First-principles data

Ca4AsSeSCl (space group I-4m2)
functional: r2SCAN+D3(BJ)-ATM
remark: without LO-TO splitting
highest-frequency Γ mode without LO–TO splitting: 233 cm⁻¹

ordered K$_{1.5}$Na$_{0.5}$CuAs (space group Pm, monoclinic)
functional: PET-OMat-S (machine-learned potential)
G$_{VRH}$: 10.56 GPa
polycrystalline Young's modulus (Hill): 27.01 GPa
ω$_{max}$(Γ) of the simulation cell: 268.9 cm⁻¹
enthalpy of mixing ΔH$_{mix}$ from the Cmcm end members Na$_2$CuAs and K$_2$CuAs: 14.84 meV per atom
ν (Hill average): 0.279
aggregate compressional wave velocity V$_P$: 3.272 km s⁻¹

ordered Zn$_{0.25}$Cd$_{0.75}$S$_{0.5}$Te$_{0.5}$ (space group Fmm2, orthorhombic)
functional: HLE16
remark: doubtful
harmonic mean of the directional hole effective masses: 0.448 m_0

tetraarsenic triselenide (space group R-3m, rhombohedral), at 4.5 GPa
functional: DFT (LDA)
atomic volume: 19.9 A^3/atom

zircon-type scandium vanadate (space group I4$_1$/amd, tetragonal), at 2 GPa
functional: HISS
calculated E$_{gap}$: 5.07 eV
measured: ScVO4 (I41/amd) at ambient pressure: optical gap 3.49 eV (77 K, lowest band of the luminescence excitation spectrum)

zinc-blende cupric oxide, +2.4% uniaxial strain along [110], other dimensions held
functional: DFT-PBEsol
density of states within about 0.2 eV of the Fermi energy: 1.194 states/eV per atom
Fermi-surface average of v$_F$: 2.756 10⁵ m/s
total energy per atom referenced to zero strain: 3.925 meV per atom
tension-positive uniaxial stress: 4.689 GPa

CoNiZn$_2$ (space group P4/mmm, tetragonal)
functional: DFT (LDA)
remark: without LO-TO splitting
highest-frequency Γ mode without LO–TO splitting: 302 cm⁻¹

ordered Sc$_{0.25}$Al$_{0.75}$N (space group Pm, monoclinic)
functional: DFT-PBEsol
atomic volume: 11.3 A^3/atom

AuH$_2$Li (space group R-3m, rhombohedral), -3% uniaxial strain along [11-20]
functional: DFT-HSE06
lowest optical-branch frequency at the BZ center (negative for an imaginary mode): 211.3 cm⁻¹

F$_7$InLaLu (space group Amm2, orthorhombic)
functional: r2SCAN+rVV10
calculated E$_{gap}$: 4.15 eV

ordered Mg$_{0.5}$Zn$_{0.5}$S$_{0.5}$Se$_{0.5}$ (space group P-4m2, tetragonal), +3% biaxial strain in the (001) plane, other dimensions held
functional: r2SCAN+D4
remark: without LO-TO splitting
highest-frequency Γ mode without LO–TO splitting: 360 cm⁻¹

HfN$_6$Ta$_5$ (space group P-6m2, hexagonal)
functional: DFT-PBEsol
basal-plane resistivity due to electron-phonon scattering at 300 K: 20.94 μΩ·cm
c-axis ρ$_e$-ph at 300 K: 48.47 μΩ·cm
dimensionless electron–phonon coupling λ$_{el}$-ph: 0.174
mean free path of electrons at 300 K: 13.88 nm

CrMo$_2$NbO$_6$ (space group R3, rhombohedral)
functional: DFT-PBEsol
remark: doubtful
S-wave velocity of the polycrystalline material: 3.003 km s⁻¹
Debye temperature from elastic constants: 464.3 K

AgLuZn (space group P-62m, hexagonal)
functional: DFT-PBEsol
remark: without LO-TO splitting
highest-frequency Γ mode without LO–TO splitting: 187 cm⁻¹

GeHfNZr (space group P-6m2, hexagonal)
functional: MACE-MPA-0 (machine-learned potential)
atomic volume: 15.6 A^3/atom

FeNb$_3$Rh$_2$ (space group P4/mmm, tetragonal)
functional: DFT-PBEsol
calculated E$_{gap}$: 0.00 eV

ordered AlP$_{0.4}$As$_{0.6}$ (space group I-4m2, tetragonal), +1% biaxial strain in the (110) plane
functional: DFT-r2SCAN
strain component in the direction normal to (110): -0.968 %

θ-Al2O3 (space group C2/m), +1.6% uniaxial strain along [100]
functional: HSE06+BSE
n$_{BSE}$(589 nm): 1.792
measured: unstrained Al2O3 (phase not stated): refractive index 1.77 (approximate)

Cs$_2$MgTe$_4$Ti (space group I-42m, tetragonal)
functional: evGW@r2SCAN
calculated E$_g$^dir: 3.640 eV

potassium tetrafluoroaurate (space group I4/mcm, tetragonal)
functional: DFT (LDA)
lowest optical-branch frequency at the BZ center (negative for an imaginary mode): 50.49 cm⁻¹

VO (space group P4/nmm)
functional: MACE-MPA-0 (machine-learned potential)
remark: doubtful: it relaxed to a cell whose proportions differ from the given one's by over 8%
lowest optical-branch frequency at the BZ center (negative for an imaginary mode): 77.60 cm⁻¹

Hf3ZrO (space group Pm-3m)
functional: BEEF-vdW
remark: without LO-TO splitting
highest-frequency Γ mode without LO–TO splitting: 425 cm⁻¹

As$_2$OTiZr (space group C2/m, monoclinic)
functional: r2SCAN+D3(BJ)
atomic volume: 18.1 A^3/atom

CdI2-type hafnium diselenide, -2.4% biaxial strain in the (0001) plane
functional: r2SCAN+D3(BJ)+SOC
calculated E$_g$^dir: 1.373 eV
measured: unstrained HfSe2 (1T, P-3m1): smallest direct gap 2.02 eV (reflectivity)

GeHfRu$_2$ (space group Fm-3m, cubic)
functional: DFT-r2SCAN
atomic volume: 15.0 A^3/atom

Pb$_3$Si$_3$Sn$_2$ (space group Cmm2, orthorhombic)
functional: SG4
density of states within about 0.2 eV of the Fermi energy: 0.189 states/eV per atom

AsLiOSr$_2$ (space group P4/mmm, tetragonal)
functional: DFT-HSE06
formation energy: -1.75 eV atom⁻¹

ScInS2 (space group R-3m)
functional: DFT-HSE06
Debye temperature from elastic constants: 310.8 K

GaLi$_2$O$_4$V (space group I-4, tetragonal)
functional: DFT-HSE06
lowest optical-branch frequency at the BZ center (negative for an imaginary mode): 213.7 cm⁻¹

ordered Mg$_{0.5}$Hg$_{0.5}$Se$_{0.25}$S$_{0.75}$ (space group Pm, monoclinic)
functional: DFT-PBEsol
remark: doubtful
average high-frequency dielectric constant: 6.773
static refractive index n(0) averaged over directions: 2.603

AsTe$_3$Y$_4$ (space group Cmmm, orthorhombic)
functional: HSE03
calculated E$_{gap}$: 0.00 eV

Br$_2$ClNa$_3$ (space group P-3m1, trigonal)
functional: PBEsol+SOC
lowest optical-branch frequency at the BZ center (negative for an imaginary mode): 61.44 cm⁻¹